First-principles data

crystal; space group; system; functional; remark; result; measured
nickeline (nickel arsenide); -; pressurized to 2.5 GPa; PET-OMat-S (machine-learned potential); without LO-TO splitting; highest phonon wavenumber at q = 0 (without LO–TO splitting) 283 1/cm; -
AlN2Sc; P-3m1; -; GGA-PBE; -; calculated lowest direct band-gap energy E_dir 1.367 eV; -
MoNTa; I-4m2; -; rSCAN; -; calculated energy gap 0.0 eV; -
GaInSSe; -; two-dimensional crystal, ε_biax = +1.5% in plane; r2SCAN+D4; -; "total energy per atom referenced to zero strain 3.338 meV per atom; mean normal membrane stress (tension positive) 1.199 N/m"; -
MoSe3TaTe; P3m1; -; PBE+D3(BJ); -; formation enthalpy -0.6 eV per atom; -
Co3Mn3Si2; P-4m2; -; GGA-PBEsol; -; average volume per atom 11 Å^3/atom; -
As3GaIn2; P3m1; (0001) in-plane biaxial strain of +3%; GGA-PBEsol; -; "cell parameter a 4.331 Å; c 10.15 Å; mass density 5.278 g/cm³; mean nearest-neighbour distance 2.569 Å; shortest In–neighbor distance in the first coordination shell 2.632 Å; longest In bond length in the first coordination shell 2.646 Å"; -
Al2Co8NbTi; R3m; -; MACE-MPA-0 (machine-learned potential); -; K_0 186 GPa; -
In; Pm-3m; -; rev-vdW-DF2; -; "DOS within ~0.2 eV of E_F 0.565 states/eV per atom; average v_F 12.96 10⁵ m/s"; -
Al2BNP2; P3m1; -; GGA-PBE; doubtful; "G_H 66.02 GPa; Hill Young's modulus E_H 164.8 GPa; elastic tensor component C11 189.8 GPa; elastic tensor component C12 37.96 GPa; elastic tensor component C13 63.26 GPa; elastic tensor component C33 305.3 GPa"; -
C2PTa; P3m1; -; GGA-PBE; -; "mass density 6.724 g/cm³; mean nearest-neighbour distance 1.959 Å; cell parameter a 3.160 Å; c 13.47 Å; first-shell ⟨d⟩ at the P site 1.937 Å"; -
Ag4InY; F-43m; (001) in-plane biaxial strain of -0.5%; PET-MAD-S 1.6 (machine-learned potential); -; average volume per atom 20 Å^3/atom; -
trimolybdenum phosphide (Mo3P); I-42m; (001) in-plane biaxial strain of -1.2%; r²SCAN; -; "cell parameter a 9.688 Å; c 4.875 Å; mass density 9.258 g/cm³; mean nearest-neighbour distance 2.447 Å; shortest P–neighbor distance in the first coordination shell 2.417 Å; longest P bond length in the first coordination shell 2.512 Å"; unstrained Mo3P (I-42m): a = 9.793, c = 4.825 Å (173 K, diffraction), density = 9.087 g/cm³ (X-ray)
double perovskite barium zinc tungstate; -; -; GGA-PBEsol; without LO-TO splitting; highest phonon wavenumber at q = 0 (without LO–TO splitting) 802 1/cm; highest zone-centre phonon = 822 cm⁻¹ (powder, Raman)
SrAl2Te4; I422; -; GGA-PBEsol; -; "G_H 17.41 GPa; Hill Young's modulus E_H 43.33 GPa; elastic tensor component C11 39.70 GPa; elastic tensor component C12 19.92 GPa; elastic tensor component C13 16.75 GPa"; -
thortveitite-type In2Ge2O7; C2/m; +3.6% biaxial strain in the (010) plane; GGA-PBE; doubtful; hole effective mass m_h* harmonically averaged over directions 0.934 m_e; -
AuScSe2; P3m1; -; GGA-PBEsol; -; average volume per atom 25 Å^3/atom; -
Mo2S3Te; Ima2; -; GGA-PBE; -; formation enthalpy -0.5 eV per atom; -
Tl3SbBr6; Fm-3m; at 6 GPa; AM05; -; calculated energy gap 0.0 eV; -
Gd2Ni2Cd; P4/mbm; -; PBE+U; -; formation enthalpy -0.4 eV per atom; -
FeO6SrTiZr; F-43m; -; PET-OMat-S (machine-learned potential); without LO-TO splitting; highest phonon wavenumber at q = 0 (without LO–TO splitting) 855 1/cm; -
C2Ge2Si3Sn; P3m1; (0001) in-plane biaxial strain of -2%; GFN1-xTB (tight binding); -; average volume per atom 17 Å^3/atom; -
Ta2PdS6; C2/m; -; PET-OMAD-S (machine-learned potential); doubtful: it includes the strain energy of another functional's geometry; formation enthalpy -0.9 eV per atom; -
Br4Cs6O; R-3c; -; LAK; doubtful: it includes the strain energy of another functional's geometry; formation enthalpy -1.9 eV per atom; -
Cd5Mg3Te8; Amm2; Amm2 ordered phase, 38% dissimilar pairs; DFT-LDA; -; formation enthalpy -0.5 eV per atom; -
cubic calcium titanium oxide; -; -; GGA-PBE; without LO-TO splitting; highest phonon wavenumber at q = 0 (without LO–TO splitting) 559 1/cm; -
CsCl-type lithium auride; Pm-3m; -; GGA-PBE; -; DOS within ~0.2 eV of E_F 0.237 states/eV per atom; -
GaInPSb; Pmm2; -2% biaxial strain in the (001) plane; PET-OMAD-S (machine-learned potential); -; "total energy per atom referenced to zero strain 4.911 meV per atom; average in-plane normal stress (+ tensile, − compressive) -1.513 GPa"; -
GaN3Sc2; P4/mmm; -; r²SCAN; -; average volume per atom 11 Å^3/atom; -
Cl4Fe3Ni3P4; Imm2; -; GGA-PBE; not the ground state; average volume per atom 16 Å^3/atom; -
La3ScO6; R-3; -; HSE; -; calculated lowest direct band-gap energy E_dir 5.615 eV; -
zinc telluride (ZnTe); -; -; GGA-PBEsol; doubtful; ⟨ε_∞⟩ 9.095; electronic permittivity = 7.28 (300 K)